Simulation summary

- BiGeTe$_3$ (R$\bar{3}$, #148), temperature: 900, bands: hse06, carriers: holes, doping: 19: AMSET without the carriers' screening of phonons (r2SCAN's bands fitted to HSE06's, with spin-orbit coupling) 1/τ$_{POP}$ (holes, pure crystal, 900 K) 150.4 per ps
- In$_3$Mg$_3$Pb$_3$Na$_2$KSe$_{12}$ (P2/m, #10): DFT-r2SCAN calculated density 5.74 g cm⁻³, formation energy with respect to competing phases 43 meV atom⁻¹, crystal binding energy relative to isolated atoms 3.27 eV per atom
- Nb$_2$Ti$_2$LaLi$_3$O$_{12}$ (R3, #146): DFT-r2SCAN theoretical E$_{gap}$ 2.9 eV
- PdRh$_3$Ac$_2$Ge$_4$ (P$\bar{4}$m2, #115), (001)-oriented surface: DFT-r2SCAN surface energy 1.1 J m-2
- SnLi$_3$Ge$_2$ (Cmcm, #63): r2SCAN+rVV10 volume per atom 19 A^3/atom
- NiKCs$_4$O$_4$ (P2$_1$/c, #14): r2SCAN+U calculated density 4.13 g cm⁻³, formation energy with respect to competing phases 62 meV atom⁻¹
- Fe$_5$F$_{18}$ (P$\bar{3}$1m, #162): r2SCAN+U magnetic moment 0.1 μ_B/atom
- HgCu$_2$Rb$_4$O$_4$ (C2/m, #12): r2SCAN+U shear modulus G 11 GPa, Young's modulus E 29 GPa
- NiRb$_3$O$_3$ (P2$_1$/c, #14): r2SCAN+U bulk modulus B$_0$ 31 GPa
- ThLa$_4$Po$_5$ (I4/m, #87): DFT-r2SCAN bulk modulus B$_0$ 56 GPa
- CsBa2Pd2Si15 (I-4m2): DFT-r2SCAN calculated density 4.03 g cm⁻³, formation energy with respect to competing phases 74 meV atom⁻¹, crystal binding energy relative to isolated atoms 4.36 eV per atom, total density of states (TDOS) at E$_F$ 0.35 per eV per atom
- MgGeTeO$_6$ (P312, #149): DFT-r2SCAN magnetic moment 0.0 μ_B/atom
- half-Heusler NiScSb: DFT-HSE06 theoretical lowest direct bandgap 1.55 eV, theoretical band gap with SOC 0.35 eV [measured: band gap = 0.38 eV (Arrhenius fit of resistivity)]
- MoCaO$_4$ (I4$_1$/amd, #141): DFT-HSE06 low-frequency dielectric constant 9 [measured: MoCaO4 (I41/a): static permittivity = 10.79]
- KB$_{12}$N$_{15}$ (P1, #1): r2SCAN+rVV10 formation energy -1.2 eV per atom
- AlCa$_4$LiAs$_4$ (P2$_1$, #4): DFT-r2SCAN theoretical lowest direct bandgap 1.82 eV
- BiLaO$_2$Se (I4$_1$/amd, #141): DFT-HSE06 volume per atom 19 A^3/atom
- B$_3$O$_2$F$_5$ (P2$_1$/c, #14): DFT-r2SCAN calculated density 2.24 g cm⁻³, formation energy with respect to competing phases 8 meV atom⁻¹, crystal binding energy relative to isolated atoms 5.71 eV per atom
- Ti$_4$Cu$_3$Li$_2$Na$_3$O$_{12}$ (C2/m, #12): r2SCAN+U shear modulus G 52 GPa, Young's modulus E 136 GPa
- Cr2TiV2O10 (P21/c): r2SCAN+U formation energy -2.5 eV per atom
- Nb$_2$TiO (P2$_1$/m, #11): r2SCAN+rVV10 calculated density 7.32 g cm⁻³, crystal binding energy relative to isolated atoms 6.64 eV per atom, total density of states (TDOS) at E$_F$ 0.723 per eV per atom
- Pd$_3$EuSe$_4$ (Pm$\bar{3}$n, #223): DFT-r2SCAN largest atom-resolved magnetic moment 6.60 Bohr magnetons, spontaneous magnetization 0.44 T, absolute spin polarisation at the Fermi level 45 %, lowest energy among non-FM spin configurations, referenced to FM 5 meV per magnetic atom
- ZnCdSi$_2$As$_4$ (I$\bar{4}$, #82): HSE06 with spin-orbit coupling theoretical E$_{gap}$ 1.6 eV
- beta-Mo$_2$ZrO$_8$: vdW-DF3-opt2 formation energy -2.5 eV per atom